Computed values

| Compound | Space group | expt. | Method | Atomic volume [A^3/atom] |
|---|---|---|---|---|
| C4H8I2N4Zn | P21/c | - | r2SCAN+rVV10 | 14.0 |
| IrLa3Ca | C2 | - | DFT-r2SCAN | 34.9 |
| RuCoSc4 | P4/mmm | - | DFT-r2SCAN | 19.6 |
| Au2ZnF8 | P4/mcc | Au2ZnF8 (P21/c): volume 14.07 Å³/atom (diffraction) | DFT-r2SCAN | 14.2 |
| Ir2MnNa2S6 | C2/m | - | DFT-r2SCAN | 19.2 |
| BaZn3Al3 | P21/m | - | DFT-r2SCAN | 20.8 |
| SnBeNa2Cl6 | R3 | - | r2SCAN+rVV10 | 25.4 |
| La6FeGa2 | P-62m | - | DFT-r2SCAN | 29.5 |
| Al37Cu2Fe12 | Cm | - | DFT-r2SCAN | 14.1 |
| In11Ni6Y5 | Cmmm | - | DFT-r2SCAN | 20.4 |
| AuPd2Mg6 | P-3m1 | - | DFT-r2SCAN | 18.0 |
| NaIn2AlCl6 | P-3m1 | - | r2SCAN+rVV10 | 26.9 |